{"compound": "tetragonal ordered AgAl0.5In0.5Te2", "space_group": "I-4, tetragonal", "system": "+1.6% biaxial strain in the (001) plane", "method": "AM05", "calculated Eg (direct) [eV]": 0.638}
{"compound": "rocksalt lithium chloride", "space_group": "Fm-3m, cubic", "system": "+3% biaxial strain in the (111) plane, other dimensions held", "experiment": "unstrained LiCl (Fm-3m): band gap = 9.5 eV (approximate, exciton absorption not clearly separated, optical absorption)", "method": "DFT-HSE06", "calculated Eg (direct) [eV]": 7.359}
{"compound": "low cristobalite (silica)", "experiment": "SiO2 (P42/mnm): optical gap = 8.75 eV (single crystal, 290 K, optical absorption threshold)", "method": "PBE+D3(BJ)", "calculated Eg (direct) [eV]": 5.512}
{"compound": "tetragonal ordered Hf0.5Zr0.5O2", "space_group": "P-4m2, tetragonal", "system": "+2.25% shear strain between [110] and [001]", "method": "GW (G0W0 from PBEsol)", "calculated Eg (direct) [eV]": 6.055}
{"compound": "rhombohedral BTO", "experiment": "BaTiO3 (P4mm): smallest direct gap = 3.05 eV (298 K, optical absorption)", "method": "r2SCAN0", "calculated Eg (direct) [eV]": 5.526}
{"compound": "vacancy-ordered double perovskite cesium tellurium chloride", "space_group": "Fm-3m, cubic", "method": "HSE06@PBE", "calculated Eg (direct) [eV]": 3.656}
{"compound": "tetragonal ordered MgSn0.5Si0.5As2", "space_group": "I-4, tetragonal", "method": "PBE0", "calculated Eg (direct) [eV]": 2.508}
{"compound": "trigonal ordered Na0.5Li0.5S", "space_group": "P3m1, trigonal", "system": "+1% biaxial strain in the (0001) plane", "method": "HSE06@PBE", "calculated Eg (direct) [eV]": 2.334}
{"compound": "tetragonal AlPO4 (aluminium phosphate)", "space_group": "I-4, tetragonal", "system": "-0.75% biaxial strain in the (001) plane", "method": "HSE06@PBE", "calculated Eg (direct) [eV]": 7.707}
{"compound": "cubic Cl6SbTl3", "space_group": "Fm-3m, cubic", "system": "at 6 GPa", "method": "TPSS", "remark": "doubtful: the gap is so narrow that the bands may be crossed or inverted", "calculated Eg (direct) [eV]": 0.265}
{"compound": "hexagonal ordered GaSe0.5S0.5", "space_group": "P-6m2, hexagonal", "system": "-0.8% uniaxial strain along [1-100]", "method": "HSE06@PBE", "calculated Eg (direct) [eV]": 1.840}
{"compound": "PbBaZr2O6", "space_group": "P4/mmm", "system": "+2% uniaxial strain along [100], other dimensions held", "method": "DFT-PBE", "calculated Eg (direct) [eV]": 3.407}